Simulation summary

Y5Sn3 [P63/mcm] / DFT (r2SCAN) / E_f -0.87 eV/atom [measured: formation enthalpy = -582.4 kJ/mol, or -0.7545 eV/atom (calorimetry)]
Li2CrO2F [P-3m1, No. 164] / r2SCAN+U / E_f -2.67 eV/atom